DFT results

- CsOCN (Ima2): DFT-r2SCAN volume 21 Å³/atom
- Cs2CrO4 (P-3m1): r2SCAN+U volume 22 Å³/atom [observed: Cs2CrO4 (Pnma): volume 20.71 Å³/atom (diffraction)]
- Nb4N5 (I4/m): DFT-PBEsol shear modulus 175 GPa, elastic modulus 439 GPa
- cubic perovskite BaGeO3: r2SCAN+rVV10 heat of formation -2.4 eV atom⁻¹
- Cu3AsTe4 (I-42m): DFT-r2SCAN volume 26 Å³/atom
- Ni4TiGeRe4Te2O28 (P312): r2SCAN+U+rVV10 calculated density 5.89 g/cm^3, ΔE vs. competing phases 26 meV/atom
- rhombohedral CdSnO3: DFT-r2SCAN heat of formation -1.6 eV atom⁻¹
- Ca2MgWO6 (R3): DFT-HSE06 heat of formation -2.8 eV atom⁻¹